First-principles data

TiAu5 (Cmmm, No. 65) | DFT-r2SCAN | near-Fermi-level density of states (DOS, window half-width ≈ 0.4 eV) 0.603 states/eV per atom | degree of spin polarisation around E_F 28.68 % | maximum local spin moment 0.773 μ_B
MnFeB (P4/nbm, No. 125), 2/2 superlattice | PET-OMat-S (machine-learned potential) | bulk modulus 171 GPa
BiSbNb2O8 (Cm), 2 + 2 superlattice | MS0 (remark: doubtful: it includes the strain energy of another functional's geometry) | formation energy -2.21 eV per atom
MgZnSe2 (Cmmm, No. 65), 1/1 superlattice | DFT (LDA) (remark: doubtful: it includes the strain energy of another functional's geometry) | formation energy -0.88 eV per atom
PtAlIn (P4/nmm, No. 129), 1/1 superlattice | DFT-PBEsol | bulk modulus 122 GPa
CuBSeS (I2_12_12_1, No. 24), 1/1 superlattice | B3LYP | median energy of optical excitations 7.051 eV
Sn2ZnCdTe4 (P3m1, No. 156), 1/1 superlattice | optPBE-vdW | average volume per atom 37.1 A^3/atom
VPd2 (Immm, No. 71) | DFT-r2SCAN | Debye temperature Θ_D from the average sound velocity 387.6 K
SnGeO4 (I-4m2, No. 119) | DFT-r2SCAN (remark: doubtful) | directional harmonic mean hole mass ⟨1/m_h*⟩⁻¹ 2.814 m₀
PdZnO2 (R-3m, No. 166) | DFT-r2SCAN | formation energy -0.91 eV per atom
VIrNiSi3 (R3m) | DFT-r2SCAN (remark: doubtful: the gap is so narrow that the bands may be inverted) | directional harmonic mean hole mass ⟨1/m_h*⟩⁻¹ 2.618 m₀
A15 V3Ga | OFR2 | net magnetization 0.27 Bohr magnetons per atom
Sr4CdInSi2 (Pmm2, No. 25), 1/1 superlattice | DFT-r2SCAN | average volume per atom 32.0 A^3/atom
Zn2STe (I-42d, No. 122) | DFT-PBEsol | average volume per atom 23.2 A^3/atom
MgCdZnHgSe4 (Pm, No. 6), 2/2 superlattice | DFT-HSE06 | volumetric mass density 5.549 g cm⁻³ | average nearest-neighbor distance 2.553 Å | a-axis length 8.487 Å | unit-cell edge length b 4.234 Å | lattice constant c 11.97 Å | conventional unit cell angle β 90.09 degrees
InAlSe3 (R3m) | r2SCAN+D3(BJ) | volumetric mass density 4.964 g cm⁻³ | average nearest-neighbor distance 2.480 Å | a-axis length 3.915 Å | lattice constant c 28.63 Å | average bond length from Al to its 4 closest atoms 2.431 Å
CuCrTe2 (R-3m, No. 166) | optB88-vdW | net magnetization 0.75 Bohr magnetons per atom
Li2YAg (F-43m, No. 216) | DFT (LDA) | near-Fermi-level density of states (DOS, window half-width ≈ 0.4 eV) 0.952 states/eV per atom
Ti6GeSb (Amm2, No. 38), 1/1 superlattice | DFT-r2SCAN | formation energy -0.41 eV per atom
Ag2SnAsSe2S2 (P1, No. 1), 2/2 superlattice | DFT-r2SCAN | volumetric mass density 5.801 g cm⁻³ | average nearest-neighbor distance 2.487 Å | a-axis length 4.001 Å | unit-cell edge length b 7.009 Å | lattice constant c 12.99 Å | average bond length from Se to its 6 closest atoms 2.877 Å
In2Au4BiSb (Amm2, No. 38), 1/1 superlattice | DFT-PBEsol | formation energy -0.13 eV per atom
Nb5V5Pd2 (Pmma, No. 51), 2/2 superlattice | DFT-PBEsol (remark: doubtful: two programs disagree under PBEsol) | 589 nm extinction coefficient 3.994
LiLa2AuO2TeS (Pm, No. 6), 2/2 superlattice | DFT-HSE06 | electron effective mass m* 0.40 m₀
FeNiCo6Al4 (Pmmm, No. 47), 1/1 superlattice | PET-OMat-S (machine-learned potential) | average volume per atom 11.5 A^3/atom
Al2Te3 (I41md) | WC | directional harmonic mean hole mass ⟨1/m_h*⟩⁻¹ 0.431 m₀
Cr3Mo3Ge2 (R-3, No. 148), 2/2 superlattice | DFT-r2SCAN | volumetric mass density 9.077 g cm⁻³ | average nearest-neighbor distance 2.401 Å | a-axis length 6.742 Å | lattice constant c 16.43 Å | average bond length from Cr to its 14 closest atoms 2.750 Å | average bond length from Mo to its 14 closest atoms 2.782 Å
CrO2 (R3m, No. 160) | rev-vdW-DF2 | average volume per atom 9.6 A^3/atom; vs experimental value: CrO2 (P42/mnm): volume 9.50 Å³/atom (diffraction)
Ti3Ge (Cmcm, No. 63) | OFR2 (remark: doubtful: it includes the strain energy of another functional's geometry) | formation energy -0.43 eV per atom
CdGeN2 (I-42d, No. 122) | DFT (LDA) (remark: doubtful: it includes the strain energy of another functional's geometry) | formation energy -0.41 eV per atom
Ti2Ta2GeSi (P4mm, No. 99) | r2SCAN+rVV10 (remark: doubtful: it includes the strain energy of another functional's geometry) | formation energy -0.55 eV per atom
lithium niobate-type MgTiO3 | SCAN | directional harmonic mean hole mass ⟨1/m_h*⟩⁻¹ 1.917 m₀
Au4Ni (I4/mmm, No. 139) | BEEF-vdW (remark: doubtful: the average over energy may be far from the value at the Fermi level itself, and can even change the other way) | near-Fermi-level density of states (DOS, window half-width ≈ 0.4 eV) 0.683 states/eV per atom